Ba4Au3Ge20 in Pm-3n
functional: vdW-DF-cx
volume: 23.4 Å³/atom
observed: volume 23.32 Å³/atom (diffraction)

SrMn2As2 in P-3m1
functional: r²SCAN
remark: in its own antiferromagnetic order
net magnetic moment: 0.00 μB/atom

Na2Te in Fm-3m
functional: SCAN
volume: 31.6 Å³/atom
observed: volume 32.60 Å³/atom (diffraction)

zincblende cuprous chloride in F-43m
functional: HSE06+D3
volume: 19.2 Å³/atom
observed: volume 19.90 Å³/atom (diffraction)

FeV2O4 in Fd-3m
functional: AM05
bulk modulus: 180 GPa

RbBa2P5O15 in Pc
functional: r2SCAN+rVV10
cohesive energy: 5.57 eV per atom

PbVO3Cl in Pnma
functional: r2SCAN+D4
lattice constant a: 10.123 Å
lattice constant b: 5.254 Å
lattice constant c: 7.198 Å
observed: a = 10.058, b = 5.289, c = 7.187 Å (single crystal, 298 K, single-crystal X-ray diffraction, on the paper's own axes)

CoP3 in Im-3
functional: HSE06+D3
volume: 13.5 Å³/atom
observed: volume 14.33 Å³/atom (diffraction)

brunogeierite (iron(II) orthogermanate)
functional: vdW-DF-cx
spin moment of Fe: 3.40 μB
observed: ordered moment 3 μB (for Fe, give or take 0.1, in a non-coplanar order with six propagation vectors, by neutron diffraction, on a single crystal)

Heusler Mn2VGa in Fm-3m
functional: PBE0
lattice constant a: 6.217 Å
observed: a = 5.895 Å (polycrystal, 295 K, neutron diffraction)

Cr3Si-type trimolybdenum silicide
functional: RPBE
formation energy: -0.31 eV/atom
observed: formation enthalpy -117 kJ/mol, or -0.302 eV/atom (298 K)

SrIn2As2 in P63/mmc
functional: optB88-vdW
elastic constant C33: 83.8 GPa
elastic constant C44: 26.5 GPa
elastic constant C66: 30.2 GPa

zircon (ZrSiO4)
functional: r2SCAN0
calculated band gap: 7.72 eV
observed: band gap 7.1 eV (estimate from synchrotron-excited luminescence spectra)

PdPb2 in I4/mcm
functional: vdW-DF3-opt2
formation energy: -0.19 eV/atom

cubic uranium(IV) oxide
functional: optB88-vdW
net magnetic moment: 0.67 μB/atom

Cs2HgSn3S8 in P212121
functional: LAK
formation energy: -0.71 eV/atom